DFT results

Within rVV10, C16H24Cl2N2O4 (space group P-1) ((001) plane strained biaxially by -1%) is found to have an energy relative to the unstrained cell of 0.160 meV/atom and a mean in-plane stress, positive in tension of -0.313 GPa.
YSn2 (space group Cmcm) was studied in vdW-DF3-opt2, where its density of states within about 0.2 eV of the Fermi level equals 0.443 states/eV per atom.
Within HSE06 hybrid DFT, Sc3InGa2N6 (space group Amm2) is found to have a calculated band gap of 1.91 eV.
Within PET-MAD-S 1.6 (machine-learned potential), AuZn5 (space group Cmmm) is found to have a volume of 14.7 Å³ per atom.
HfZr2S3Se3 (space group Cm) ((001) plane strained biaxially by +1.6%) was studied in rev-vdW-DF2, where its volume equals 24.2 Å³ per atom.
Y5O7 (space group C2/m) (+3% uniaxial strain parallel to [010]) was studied in r2SCAN meta-GGA, where its longest distance from Y to its first shell of neighbours equals 2.556 Å and its mean transverse strain equals -0.659 %.
Within PET-OMat-S+D3(BJ) (machine-learned potential), fcc Ar (space group Fm-3m) is found to have a volume of 39.1 Å³ per atom.
Within r2SCAN meta-GGA, Zn3Al4Ga (space group R-3m) (+2.4% shear deformation between [1-100] and [11-20]) is found to have a mean distance to the nearest neighbour of 2.739 Å, a shortest distance from Zn to its first shell of neighbours of 2.739 Å and a longest distance from Zn to its first shell of neighbours of 2.889 Å.
Within HSE06 hybrid DFT, BaLi4Sb2 (space group R-3m) is found to have a calculated band gap of 1.03 eV.
Within GGA-PBEsol, Rb3TaSeTe3 (space group R3m) is found to have a hole mass (harmonic mean over directions) of 0.810 m_e, an elastic constant C11 of 16.13 GPa, an elastic constant C12 of 9.98 GPa, an elastic constant C13 of 8.99 GPa and an elastic constant C33 of 23.91 GPa.
GeS2 (space group Pa-3) was studied in r2SCAN meta-GGA, where its density of states within about 0.4 eV of the Fermi level equals 0.314 states/eV per atom.
Within SevenNet-0 (machine-learned potential), La4Ni6Rh2SiGe7 (space group I-42m) is found to have a bulk modulus of 117 GPa.
Within GGA-PBEsol, cubic CaSiO3 perovskite is found to have a volume of 9.1 Å³ per atom. Experimentally, CaSiO3 (P-1) has a volume of 13.26 Å³/atom (diffraction).
Sc4IrPt2Zn (space group R-3m) was studied in PET-OMAD-S (machine-learned potential), where its formation energy equals -0.98 eV per atom.
PdCu2Ag (space group P4/mmm) was studied in DFT-LDA, where its elastic Debye temperature equals 312.8 K.
layered perovskite K2MnF4 was studied in rSCAN, where its largest spin moment on one atom equals 4.606 μB. Experimentally, it has an ordered moment of 4.54 μB (K2NiF4 type, single crystal, for Mn, 4.2 K, neutron scattering).
LiMoPO (space group Pmma) ((100) plane strained biaxially by +2.4%) was studied in vdW-DF2, where its density of states within about 0.2 eV of the Fermi level equals 0.670 states/eV per atom.
Ni2AuAgSn4 (space group P2/m) was studied in GGA-PBEsol, where its density of states within about 0.2 eV of the Fermi level equals 0.443 states/eV per atom, its shear modulus (Hill average) equals 38.72 GPa, its Young's modulus (Hill average) equals 103.6 GPa, its Poisson's ratio (Hill average) equals 0.337, its longitudinal speed of sound in a polycrystal equals 4.037 km/s and its transverse speed of sound in a polycrystal equals 2.001 km/s.
Sn4Ta4TeSe3 (space group I4mm) (+1% biaxial strain in the (001) plane) was studied in rVV10, where its density of states within about 0.4 eV of the Fermi level equals 0.419 states/eV per atom, its energy relative to the unstrained cell equals 2.213 meV/atom and its mean in-plane stress, positive in tension equals 1.459 GPa.
Within GGA-PBEsol, InBiS2 (space group C2/m) (at 6 GPa) is found to have a density of states within about 0.2 eV of the Fermi level of 0.125 states/eV per atom.
BaGe2Te3 (space group P-3m1) was studied in r2SCAN meta-GGA, where its hole mass (harmonic mean over directions) equals 1.750 m_e.
Within PET-MAD-S 1.6 (machine-learned potential), LuWF6 (space group Fm-3m) is found to have a lowest optical phonon at the zone centre (negative if imaginary) of 79.62 cm⁻¹.
Within MGGAC, SnSi4O9 (space group C2) is found to have a calculated smallest direct gap of 3.635 eV.
Within GGA-PBEsol, BaIn2B2O7 (space group Cmcm) is found to have a volume of 14.0 Å³ per atom.